First-principles data

Q: What does r2SCAN+SOC give for Si substituting for As in Al4N2PAs [P3m1] (1 in 4)?
A: The density of states within about 0.4 eV of the Fermi level is 0.069 states/eV per atom.

Q: What does DFT (PBEsol) give for the Ta(Mo) defect in TiV2MoN4 [P3m1, no. 156] (site fraction 1/4)?
A: The substitution energy is -1.25 eV.

Q: What does DFT (PBEsol) give for Ba2AuCu3As4 [P-4m2, no. 115]?
A: The density of states within about 0.4 eV of the Fermi level is 0.362 states/eV per atom.

Q: What does DFT-LDA give for a (10-11) film of MgPd6Ga8 (about 12 Å thick, orientation given in the ordered crystal's axes, with aluminum in place of the outermost gallium)?
A: The work function is 4.50 eV.

Task: estimate the r2SCAN meta-GGA result for the (101) surface of Ag2HgI4 [I-42m] (11.3 Å film).
Answer: electron affinity 4.21 eV

Task: estimate the PET-OMat-S (machine-learned potential) result for Cs3KNiO4 [Cm, no. 8].
Answer: transverse speed of sound in a polycrystal 1.590 km/s and elastic Debye temperature 181.5 K

Q: What does r2SCAN meta-GGA give for the Ge(Si) defect (next to 4 Ni) in VNiSi [P3m1, no. 156] (site fraction 1/12)?
A: The lattice constant a is 3.809 Å, the lattice constant c is 9.747 Å, the mean distance from the doped site to its 4 nearest neighbours is 2.361 Å and the change in volume per atom is 0.574 %.

Q: What does EAM (force field) give for Pt2NiCuAl6 [P3m1]?
A: The shear modulus (Hill average) is 11.68 GPa, the Young's modulus (Hill average) is 33.53 GPa, the elastic constant C11 is 105.7 GPa, the elastic constant C12 is 99.39 GPa, the elastic constant C13 is 57.67 GPa and the elastic constant C33 is 139.4 GPa.

Task: estimate the OFR2 result for ZrPdGe [P2_1/m, no. 11] (remark: doubtful: it includes the strain energy of another functional's geometry).
Answer: energy of formation -0.93 eV per atom

Q: What does r2SCAN meta-GGA give for a neutral Mg vacancy in MgNbGa2 [P4/mmm] (32-atom cell, from the pure elements)?
A: The defect formation energy is 0.44 eV.

Q: What does DFT (PBEsol) give for LiCd2GaSe3S [Cm, no. 8]?
A: The mean electron mass is 0.15 electron masses.

Task: estimate the r2SCAN meta-GGA result for the Va(Cd)^{0} defect in a sheet of CdCl2 (simulation box of 36 atoms).
Answer: ionization potential 8.33 eV

Q: What does HSE06 hybrid DFT give for the (100) surface of AgVF6 [C2/m] (3.9 Å film)?
A: The electron affinity is 6.29 eV.

Task: estimate the HSE06+D3(BJ) result for the Ar(i)^{0} defect in ZrVI6 [P-31m, no. 162] (simulation box of 24 atoms) (remark: not the ground state).
Answer: calculated widest gap near the Fermi level 1.485 eV, calculated gap between filled and empty levels 1.485 eV, net spin moment of the cell 9 μB and largest spin moment on one atom 2.675 μB

Q: What does BEEF-vdW give for Zr6FeCo5 [Cmmm] (remark: doubtful: it includes the strain energy of another functional's geometry)?
A: The energy of formation is -0.30 eV per atom.

Q: What does HSE06 hybrid DFT give for Mo substituting for Ru in TaRuCu2 [I4/mmm] (1 in 9) (remark: doubtful: it includes the strain energy of another functional's geometry)?
A: The substitution energy is 1.72 eV.

In experiments on undoped LaHfNO2 (Pnma), the band gap is 3.35 eV.
Q: What does PBEsol0 give for the Va(N)^{0} defect in LaHfNO2 [I2_12_12_1, no. 24] (simulation box of 30 atoms)?
A: The calculated widest gap near the Fermi level is 1.476 eV, the calculated gap between filled and empty levels is 0.754 eV, the net spin moment of the cell is 1 μB and the largest spin moment on one atom is 0.099 μB.

Task: estimate the MS-PBEl result for Sn substituting for Bi in a sheet of CuZnBi (1 in 8) (remark: doubtful).
Answer: density of states within about 0.4 eV of the Fermi level 0.269 states/eV per atom

Q: What does PET-MAD-S 1.6 (machine-learned potential) give for Sc4CSe3 [Cmmm, no. 65]?
A: The shear modulus (Hill average) is 61.23 GPa, the Young's modulus (Hill average) is 149.4 GPa, the Poisson's ratio (Hill average) is 0.220, the longitudinal speed of sound in a polycrystal is 5.960 km/s, the transverse speed of sound in a polycrystal is 3.572 km/s and the elastic Debye temperature is 444.5 K.

Q: What does HSE06 hybrid DFT give for the (100) surface of Fe3Pt4Ni2 [C2/m] (15.7 Å film)?
A: The work function is 4.47 eV.

Task: estimate the r2SCAN meta-GGA result for Ru2RhCo5 [P3m1] (remark: doubtful: it includes the strain energy of another functional's geometry).
Answer: energy of formation 0.14 eV per atom

Q: What does r2SCAN meta-GGA give for the Au(Ta) defect in cubic pyrochlore Ca2Ta2O7 (site fraction 1/8)?
A: The lattice constant a is 10.41 Å, the mean distance from the doped site to its 6 nearest neighbours is 1.988 Å and the change in volume per atom is -0.507 %.

Task: estimate the r2SCAN-L result for CaTl2Br4(100) surface [C2/m, no. 12] (18.3 Å thick layer) (remark: doubtful: it includes the strain energy of another functional's geometry).
Answer: surface energy 0.10 J/m²

Q: What does DFT-LDA give for PbF3 [Fm-3m, no. 225]?
A: The volume is 21.7 Å³ per atom.

Q: What does DFT-LDA give for Ir2Ni(001) surface [Pnma, no. 62] (3.9 Å thick layer) (remark: doubtful: it includes the strain energy of another functional's geometry)?
A: The surface energy is 3.35 J/m².

Task: estimate the MACE-MPA-0 (machine-learned potential) result for CoCu8 [Immm].
Answer: volume 11.9 Å³ per atom

Task: estimate the HISS result for Co3CuAu5In6 [Cm, no. 8] (far configuration) (remark: doubtful: it includes the strain energy of another functional's geometry).
Answer: interaction energy of the pair (negative for attraction) -0.865 eV

Q: What does r2SCAN+rVV10 give for MgSc3S [Pm-3m]?
A: The energy of formation is -0.82 eV per atom.

Q: What does r2SCAN meta-GGA give for the Va(P)^{0} defect in CaRuFeP2 [I-4m2, no. 119] (relative to the pure elements, supercell of 25 atoms) (remark: doubtful: it includes the strain energy of another functional's geometry)?
A: The defect formation energy is 3.79 eV.

Q: What does DFT (PBEsol) give for P substituting for N (site 3 of 4) in ScInAl6N8 [C2/m] (12.5% P)?
A: The calculated gap between filled and empty levels is 0.000 eV.

Q: What does HSE06 hybrid DFT give for Sb3Te2Se2 [C2/m, no. 12]?
A: The energy of formation is -0.10 eV per atom.

Task: estimate the DFT-LDA result for HfZrRuCo(110) surface [F-43m, no. 216] (6.7 Å thick layer) (remark: doubtful: it includes the strain energy of another functional's geometry).
Answer: surface energy 2.37 J/m²